First-principles data

According to r²SCAN+D3(BJ), InSbSSe₂ [P3m1] has a lattice constant a of 3.944 Å, a lattice constant c of 9.401 Å, a density of 5.593 g/cm³, a mean distance to the nearest neighbour of 2.726 Å, a shortest distance from In to its first shell of neighbours of 2.648 Å and a longest distance from In to its first shell of neighbours of 2.823 Å.

According to HSE06, HfBi₂CaO₆ [R3] has a lattice constant a of 5.928 Å, a lattice constant c of 15.06 Å, a density of 7.964 g/cm³, a mean distance to the nearest neighbour of 2.137 Å, a shortest distance from Bi to its first shell of neighbours of 2.176 Å and a longest distance from Bi to its first shell of neighbours of 2.727 Å.

According to r²SCAN+D3(BJ), Sn3SeS5 [P3m1] has a lattice constant a of 3.687 Å, a lattice constant c of 18.00 Å, a density of 4.666 g/cm³, a mean distance to the nearest neighbour of 2.588 Å, a shortest distance from Se to its first shell of neighbours of 2.670 Å and a longest distance from Se to its first shell of neighbours of 2.670 Å.

At the r²SCAN level, ordered Hf₀.₇₅Ti₀.₂₅N [Pmmm] shows a lattice constant a of 3.165 Å, a lattice constant b of 4.466 Å, a lattice constant c of 6.311 Å, a density of 11.90 g/cm³ and a mean distance to the nearest neighbour of 2.217 Å.

At the HSE06 level, CsAsH [P-1] shows a lattice constant a of 12.38 Å, a lattice constant b of 5.678 Å, a lattice constant c of 5.214 Å, a density of 3.785 g/cm³, a mean distance to the nearest neighbour of 2.060 Å and a mean distance from Cs to its 3 nearest neighbours of 3.113 Å.

At the r²SCAN level, ScCo2Sn [Fm-3m] (at 5 GPa) shows a lattice constant a of 6.111 Å, a density of 8.194 g/cm³, a mean distance to the nearest neighbour of 2.646 Å, a shortest distance from Sc to its first shell of neighbours of 2.646 Å, a longest distance from Sc to its first shell of neighbours of 2.646 Å and a change in volume of -3.241 %. As measured, ScCo2Sn (Fm-3m) at ambient pressure has a = 6.188 Å (diffraction).

According to r²SCAN, MgCdZnS3 [P3m1] (-1.2% biaxial strain in the (0001) plane) has a lattice constant a of 3.930 Å, a lattice constant c of 9.927 Å, a density of 3.730 g/cm³, a mean distance to the nearest neighbour of 2.400 Å, a shortest distance from Cd to its first shell of neighbours of 2.504 Å and a longest distance from Cd to its first shell of neighbours of 2.529 Å.

At the r²SCAN level, ordered Mg₀.₅Zn₀.₅O [I4₁/amd] (at p = 7.5 GPa) shows a lattice constant a of 4.176 Å, a lattice constant c of 8.402 Å, a density of 5.517 g/cm³, a mean distance to the nearest neighbour of 2.067 Å, a shortest distance from Mg to its first shell of neighbours of 2.060 Å and a longest distance from Mg to its first shell of neighbours of 2.088 Å.

According to r²SCAN, AgIrSc₂ [P4/mmm] has a lattice constant a of 4.717 Å, a lattice constant c of 3.224 Å, a density of 9.025 g/cm³ and a mean distance to the nearest neighbour of 2.857 Å.

According to PBEsol, In3NbO4 [Imm2] has a lattice constant a of 6.215 Å, a lattice constant b of 7.806 Å, a lattice constant c of 6.103 Å, a density of 5.623 g/cm³ and a mean distance to the nearest neighbour of 2.035 Å.

At the r²SCAN level, chalcopyrite MgSiN₂ [I-42d] (uniaxially strained by +1.5% along [110]) shows a lattice constant a of 4.627 Å, a lattice constant c of 7.906 Å, a density of 3.155 g/cm³, a mean distance to the nearest neighbour of 1.836 Å, a shortest distance from Si to its first shell of neighbours of 1.750 Å and a longest distance from Si to its first shell of neighbours of 1.752 Å. When unstrained MgSiN2 (Pna21) is measured, the density is 3.12 g/cm³ (X-ray density, X-ray powder diffraction).

At the r²SCAN level, Mg4SSe3 [Pm-3m] shows a lattice constant a of 5.400 Å, a density of 3.861 g/cm³, a mean distance to the nearest neighbour of 2.700 Å, a shortest distance from Mg to its first shell of neighbours of 2.700 Å and a longest distance from Mg to its first shell of neighbours of 2.700 Å.

At the r²SCAN level, Mg2Ni [C2/m] shows a lattice constant a of 4.349 Å, a lattice constant b of 4.344 Å, a lattice constant c of 5.641 Å, a density of 3.622 g/cm³, a mean distance to the nearest neighbour of 2.622 Å and a mean distance from Ni to its 8 nearest neighbours of 2.623 Å. In experiments on Mg2Ni (Mg2Ni type, P6222), the density is 3.46 g/cm³.

At the r²SCAN level, PbAgBr₃ [Pm] (-1.2% equibiaxial strain in (001)) shows a lattice constant a of 5.949 Å, a lattice constant b of 4.395 Å and a density of 5.029 g/cm³.

According to PBEsol, ordered PbS₀.₅Se₀.₅ [R-3m] has a lattice constant a of 4.244 Å, a lattice constant c of 20.79 Å, a density of 8.071 g/cm³ and a mean distance to the nearest neighbour of 2.982 Å.

At the r²SCAN level, zinc-blende GaSb [F-43m] (at p = 4.5 GPa) shows a lattice constant a of 5.990 Å, a density of 5.918 g/cm³, a mean distance to the nearest neighbour of 2.594 Å, a shortest distance from Ga to its first shell of neighbours of 2.594 Å, a longest distance from Ga to its first shell of neighbours of 2.594 Å and a change in volume of -6.851 %. As measured, GaSb (F-43m) at ambient pressure has a = 6.09 Å (single crystal, 300 K). As measured, GaSb (cubic, F-43m) at ambient pressure has a density of 5.61 g/cm³.